Simulation summary

rev-vdW-DF2 run on PbCl2-type SnCl2 finished: a = 7.707 angstrom, cell parameter along the b axis = 4.385 angstrom, cell parameter along the c axis = 9.190 angstrom; vs observed: a = 7.793, b = 4.43, c = 9.207 Å (diffraction, on the paper's own axes)
DFT (PBEsol) run on CuMn [R-3m, No. 166] (remark: doubtful) finished: average DOS within approximately ±0.2 eV of the Fermi level = 1.154 states/eV per atom, Fermi-surface average of v_F = 3.391 10⁵ m/s